Simulation summary

At the GGA-PBEsol level, Ti3TaNb2Mo3Al3 (Cmm2) shows a mean atomic volume of 16.0 A^3/atom. At the GGA-PBEsol level, orthorhombic ZnCdBr₄ (zinc cadmium bromide) (P222₁) (remark: without LO-TO splitting) shows a maximum zone-center phonon frequency (no LO-TO splitting) of 222 cm^-1. At the r²SCAN level, hexagonal strontium nitride chloride (Sr₂NCl) (P6₃/mmc) shows a mean atomic volume of 23.1 A^3/atom. In the lab, Sr2NCl (R-3m) shows a volume of 22.81 Å³/atom (diffraction). At the r2SCAN+D3(BJ) level, monoclinic Au₂Al₂Se₃S (Pm) shows a calculated E_gap of 1.78 eV. According to HSE, AgCuHgGeTe4 (I-4) has a calculated E_gap of 0.27 eV. According to HSE, trigonal K₂PtC₂ (potassium platinum carbide) (P-3m1) has a calculated E_gap of 1.66 eV. At the HSE level, trigonal In₃GaAl₂As₆ (indium gallium aluminum arsenide) (P3m1) shows a calculated direct band gap of 0.857 eV. According to PET-OMat-S (machine-learned potential), monoclinic PbMg₃TeSSe₂ (Cm) has a mean atomic volume of 29.8 A^3/atom.